First-principles data

Experimentally, MoB (I41/amd) has a formation enthalpy of -103.9 kJ/mol, or -0.5384 eV/atom (powder, 298 K). Calculations on MoB (I41/amd) with r²SCAN yield an enthalpy of formation of -0.53 eV per atom.
Calculations on In2Zr9N9 (I4/mmm) (no spin) with r²SCAN yield an average volume per atom of 14.0 Å^3/atom.
With an optimally tuned hybrid (PBE-based, with a spin-orbit correction), we obtain for Ta9O21(AsO4) (I-4) a calculated E_g^dir − E_g (optimally tuned hybrid) of 0.03 eV.
Calculations on Ba2Cu2Te (R-3m) with PBEsol yield an enthalpy of formation of -0.61 eV per atom.
Calculations on Ta2PtC (P63/mmc) with r²SCAN yield a shear modulus of 80 GPa and a Young's modulus of 218 GPa.
With r²SCAN, we obtain for the (110) surface of Cu6Al19S32 (P-42m) an E_surf of 0.66 J/m^2.
With r2SCAN+rVV10, we obtain for CdZnP4 (C2221) a shear modulus of 37 GPa and a Young's modulus of 95 GPa.
Calculations on YScSb (P4/nmm) with r2SCAN+rVV10 yield an enthalpy of formation of -1.03 eV per atom.
Calculations on the (3 0 -1) Hf2Ta4Rh5Ir2Sb7 surface (C2) with r²SCAN yield an E_surf of 1.72 J/m^2.
With r²SCAN, we obtain for ZnHfN2 (R32) a shear modulus of 42 GPa and a Young's modulus of 114 GPa.
With r2SCAN+rVV10, we obtain for CsRbSn2I6 (P21/m) a density ρ of 4.56 g/cm3, an E_hull (compound itself excluded from the hull) of 18 meV per atom and a cohesive energy of 2.76 eV per atom.
Calculations on Si2O3Se (Ima2) with r²SCAN yield a calculated band-gap energy of 4.52 eV.